Compound & Symmetry & Case & experimental value & Functional & Remark & E$_{vac}$ − E$_{VBM}$ [eV] \\
\hline
magnesium zinc oxide (MgZn$_3$O$_4$) & R3m & (11-20)-oriented surface, 6.5 Å thin film & - & GGA-PBEsol & - & 5.79 \\
ScCdInO4 & R3m & (11-20) surface, 6.8 Å film & - & PBE0 & - & 6.86 \\
Bi2 Sb1 Sc1 Te6 & Cm & two-dimensional crystal, 2-layer-thick film & - & SCAN & doubtful & 4.62 \\
rock-salt CaTe & Fm-3m & (110) surface, 11.1 Å film & - & GGA-PBEsol & - & 4.20 \\
orthorhombic tridymite (SiO$_2$) & C222$_1$ & (110)-oriented surface, 13.1 Å thin film & SiO2 (amorphous): ionisation energy 9.4 eV & GGA-PBE & - & 6.46 \\
lithium palladium hydride (Li$_2$PdH$_4$) & I4/mmm & (101)-oriented surface, 11.0 Å thin film & - & HSE & - & 6.28 \\
Ge1 O4 Si1 & P2$_1$/c & (010)-oriented surface, 6.5 Å thin film & - & GGA-PBE & - & 8.63 \\
rock-salt CaO & - & (110)-oriented surface, 8.6 Å thin film & - & HSE06@PBE & - & 4.79 \\
As1 P1 Si1 Zn1 & R3m & (11-20)-oriented surface, 7.8 Å thin film & - & GGA-PBE & - & 4.96 \\
hexagonal Gd$_2$O$_3$ & P-3m1 & (0001)-oriented surface, 5.8 Å thin film & - & HSE06+D3(BJ) & - & 6.92 \\
Sb2 Se1 Te2 & R3m & two-dimensional crystal, 2-layer-thick film & - & DFT-LDA & doubtful & 5.42 \\
roquesite (CuInS$_2$) & - & (110)-oriented surface, 7.8 Å thin film & CuInS2 (I-42d): ionisation energy 5.05 eV & GGA-PBE & - & 5.09 \\
1T-SnS$_2$ & - & two-dimensional crystal, 1L nanosheet & SnS2 (P-3m1): ionisation energy 6.44 eV (single crystal, 300 K, slight surface contamination, possible band bending, XPS) & PBE+D3 & - & 6.78 \\
c-BP & - & (110)-oriented surface, 9.6 Å thin film & - & GGA-PBEsol & - & 5.56 \\
BaAg2S2 & P-3m1 & (10-11) surface, 13.5 Å film & - & GGA-PBEsol & - & 4.82 \\
TlSe-type TlInSe$_2$ & - & (101)-oriented surface, 5.2 Å thin film & - & DFT-LDA & - & 4.78 \\
zinc-blende GaP & F-43m & (110) surface, 17.3 Å film & ionisation energy 6.01 eV ((110) face) & r²SCAN & - & 5.58 \\
InGa2P2As & Cm & (010) surface, 6.0 Å film & - & r²SCAN & - & 5.45 \\
BiSbS3 & - & sheet & - & GGA-PBE & - & 6.02 \\
cuprite-type Ag$_2$O & - & (111)-oriented surface, 5.4 Å thin film & - & HSE06+D3(BJ)-ATM & - & 5.72 \\
MgSiP2 & Pna21 & (010) surface, 12.1 Å film & - & GGA-PBE & - & 5.62 \\
S1 Se1 Sn1 & Cm & two-dimensional crystal, 1L nanosheet & - & r2SCAN+D3(BJ) & doubtful & 6.46 \\
Ba1 Cl1 P1 Zr1 & - & two-dimensional crystal & - & GGA-PBE & doubtful & 3.76 \\
bismuth niobium carbide (BiNbC$_2$) & R3m & two-dimensional crystal, 1L nanosheet & - & vdW-DF & doubtful & 5.75 \\
gallium aluminum phosphide (GaAlP$_2$) & P3m1 & (11-20)-oriented surface, 9.6 Å thin film & - & DFT-LDA & - & 5.77 \\
rubidium indium bromide (RbInBr$_4$) & P2$_1$/c & (010)-oriented surface, 10.8 Å thin film & - & HSE06@PBE & - & 7.59 \\
quartz-type GeO$_2$ & - & (0001)-oriented surface, 9.5 Å thin film & - & LAK & - & 8.74 \\
In2SeS & - & sheet & - & GGA-PBEsol & doubtful & 6.11 \\
Ge1 Si2 Sn1 & P3m1 & (11-20)-oriented surface, 8.2 Å slab, dangling bonds saturated with H & - & GGA-PBE & - & 4.77 \\
C1 F1 O3 Rb1 Sr1 & - & (11-20) surface slab, slab thickness of about 8 Å & - & GGA-PBEsol & - & 5.31 \\
Cd2 S1 Se1 & P3m1 & (11-20)-oriented surface, 10.5 Å thin film & - & HSE & - & 6.46 \\
zabuyelite (Li$_2$CO$_3$) & - & (001)-oriented surface, 11.5 Å thin film & - & RPBE & - & 5.89 \\